Computed values

- orthorhombic SrZrO₃ (space group Pnma), +2.4% uniaxial strain parallel to [100]: HSE06 a-axis lattice constant 5.966 Å, lattice constant b 8.157 Å, lattice constant c 5.732 Å, density 5.402 g/cm3, average nearest-neighbor distance 2.180 Å, minimum first-shell coordination distance d_min of O 2.087 Å; vs experimental value: SrZrO3 (perovskite, Pnma): a = 4.1 Å (on the paper's own axes); unstrained SrZrO3 (Pnma): density = 5.48 g/cm³
- CrAl₂ (space group Pnma), treated as non-magnetic: r2SCAN a-axis lattice constant 5.369 Å, lattice constant b 3.670 Å, lattice constant c 8.232 Å, density 4.338 g/cm3, average nearest-neighbor distance 2.539 Å
- Sn₂Pb₂SeTe₃ (space group Cmmm), at p = 2 GPa: r2SCAN a-axis lattice constant 8.894 Å, lattice constant b 12.55 Å, lattice constant c 4.452 Å, density 7.444 g/cm3, average nearest-neighbor distance 3.101 Å, minimum first-shell coordination distance d_min of Sn 3.084 Å
- Li₂SOH₂ (space group Pmn2₁): HSE06 a-axis lattice constant 5.505 Å, lattice constant b 4.709 Å, lattice constant c 5.127 Å, density 1.598 g/cm3, average nearest-neighbor distance 1.433 Å
- C₆H₅N₃OSe (space group P2₁), at p = 6 GPa: rVV10 a-axis lattice constant 7.533 Å, lattice constant b 3.425 Å, lattice constant c 10.98 Å, density 2.533 g/cm3, average nearest-neighbor distance 1.237 Å, average of the 2 shortest interatomic distances from the Se site 1.863 Å
- C14H10N4S4 (space group C2/m), -3.6% uniaxial strain along [001]: r2SCAN+D3(BJ) a-axis lattice constant 27.84 Å, lattice constant b 3.247 Å, lattice constant c 7.652 Å, density 1.763 g/cm3, average nearest-neighbor distance 1.202 Å, minimum first-shell coordination distance d_min of H 1.020 Å
- InGa3BAs5 (space group R3m), at 4 GPa: r2SCAN a-axis lattice constant 3.886 Å, lattice constant c 48.25 Å, density 5.602 g/cm3, average nearest-neighbor distance 2.329 Å, minimum first-shell coordination distance d_min of Ga 2.388 Å, first-shell Ga bond distance (max.) 2.412 Å
- Ag₃LaGa₂O₆ (space group C2/m), +2% uniaxial strain parallel to [100]: HSE06 a-axis lattice constant 5.691 Å, lattice constant b 9.615 Å, lattice constant c 6.486 Å, density 6.810 g/cm3, average nearest-neighbor distance 2.068 Å, minimum first-shell coordination distance d_min of Ag 2.073 Å
- Nb₂V₃Mo (space group R-3m), (0001) biaxial strain, ε = -1%: r2SCAN a-axis lattice constant 5.072 Å, lattice constant c 12.48 Å, density 7.788 g/cm3, average nearest-neighbor distance 2.683 Å, minimum first-shell coordination distance d_min of Nb 2.974 Å, first-shell Nb bond distance (max.) 3.112 Å
- Sb₇O₅F₁₁ (space group C2): PBEsol a-axis lattice constant 13.91 Å, lattice constant b 5.449 Å, lattice constant c 8.986 Å, density 5.631 g/cm3, average nearest-neighbor distance 2.082 Å, cell angle beta (conventional cell) 98.74 deg
- BeHg3S4 (space group P-43m), at 1 GPa: HSE06 a-axis lattice constant 5.618 Å, density 6.920 g/cm3, average nearest-neighbor distance 2.288 Å, minimum first-shell coordination distance d_min of Be 2.132 Å, first-shell Be bond distance (max.) 2.132 Å, change in cell volume -1.433 %
- TaSi₃C₄ (space group Amm2), at p = 12 GPa: r2SCAN a-axis lattice constant 3.097 Å, lattice constant b 6.304 Å, lattice constant c 8.859 Å, density 6.015 g/cm3, average nearest-neighbor distance 1.887 Å, minimum first-shell coordination distance d_min of Si 1.858 Å
- WS₃ (space group Pm-3m), +1% uniaxial strain parallel to [111]: r2SCAN (remark: doubtful: the k-mesh, or the interpolation on it, may be too coarse) a-axis lattice constant 4.670 Å, density 4.565 g/cm3, average nearest-neighbor distance 2.335 Å, minimum first-shell coordination distance d_min of S 2.335 Å, first-shell S bond distance (max.) 2.335 Å, average lateral strain -0.370 %
- Cu2HgIn2S5 (space group Cm): r2SCAN a-axis lattice constant 20.70 Å, lattice constant b 3.967 Å, lattice constant c 5.593 Å, density 5.383 g/cm3, average nearest-neighbor distance 2.360 Å, cell angle beta (conventional cell) 105.4 deg
- Y2FeC2 (space group C2/m): PBEsol a-axis lattice constant 10.76 Å, lattice constant b 4.971 Å, lattice constant c 6.605 Å, density 5.674 g/cm3, average nearest-neighbor distance 2.067 Å, cell angle beta (conventional cell) 121.4 deg
- Y₄P₃ (space group R-3m), at p = 4 GPa: r2SCAN a-axis lattice constant 3.937 Å, lattice constant c 37.32 Å, density 4.459 g/cm3, average nearest-neighbor distance 2.730 Å, average of the 6 shortest interatomic distances from the P site 2.765 Å
- Ba₂In₇Sn (space group P-4m2), at p = 2 GPa: r2SCAN a-axis lattice constant 5.003 Å, lattice constant c 11.72 Å, density 6.777 g/cm3, average nearest-neighbor distance 3.048 Å, minimum first-shell coordination distance d_min of Ba 3.801 Å, first-shell Ba bond distance (max.) 3.858 Å
- Ti₂Mo₈AlNi (space group P-1), at p = 6 GPa: r2SCAN a-axis lattice constant 5.007 Å, lattice constant b 6.316 Å, lattice constant c 6.779 Å, density 8.857 g/cm3, average nearest-neighbor distance 2.607 Å, minimum first-shell coordination distance d_min of Al 2.695 Å
- Sc₃SbIn₂F₁₄ (space group Imm2), at p = 5 GPa: r2SCAN a-axis lattice constant 6.586 Å, lattice constant b 8.176 Å, lattice constant c 10.64 Å, density 4.361 g/cm3, average nearest-neighbor distance 2.130 Å, minimum first-shell coordination distance d_min of F 1.970 Å
- Ti4VGe3 (space group I4/mcm): r2SCAN a-axis lattice constant 9.915 Å, lattice constant c 5.008 Å, density 6.211 g/cm3, average nearest-neighbor distance 2.582 Å, minimum first-shell coordination distance d_min of Ge 2.504 Å, first-shell Ge bond distance (max.) 2.876 Å
- C5H5NO3S (space group P21/c), at 2 GPa: r2SCAN+D3(BJ) a-axis lattice constant 5.024 Å, lattice constant b 14.70 Å, lattice constant c 7.657 Å, density 2.009 g/cm3, average nearest-neighbor distance 1.194 Å, minimum first-shell coordination distance d_min of C 1.075 Å; vs experimental value: C5H5NO3S (P21/c): a = 5.428 Å (single crystal, 298 K, single-crystal X-ray diffraction, on the paper's own axes)
- AlGaO₃ (space group C2/c): r2SCAN a-axis lattice constant 9.349 Å, lattice constant b 8.478 Å, lattice constant c 5.006 Å, density 4.895 g/cm3, average nearest-neighbor distance 1.847 Å, cell angle beta (conventional cell) 98.25 deg
- InBiS₂ (space group R-3m), (0001) biaxial strain, ε = +2.4%: r2SCAN a-axis lattice constant 3.843 Å, lattice constant c 25.16 Å, density 6.005 g/cm3, average nearest-neighbor distance 2.669 Å, minimum first-shell coordination distance d_min of Bi 2.773 Å, first-shell Bi bond distance (max.) 2.773 Å
- Cs₂Zn₂AsP (space group P-6m2): r2SCAN a-axis lattice constant 4.175 Å, lattice constant c 11.75 Å, density 4.706 g/cm3, average nearest-neighbor distance 2.865 Å